DFT results

Q: What does PBEsol give for rock-salt LaSe in Fm-3m (remark: without LO-TO splitting)?
A: The highest optical phonon frequency at Γ is 188 cm-1.

Q: What does PET-MAD-S 1.6 (machine-learned potential) give for AlB2-type YB2 in #191 (+1.5% biaxial strain in the (10-10) plane)?
A: The volume per atom is 12.6 Å3/atom.
Experiment gives unstrained YB2 (P6/mmm) a volume of 11.98 Å³/atom (diffraction).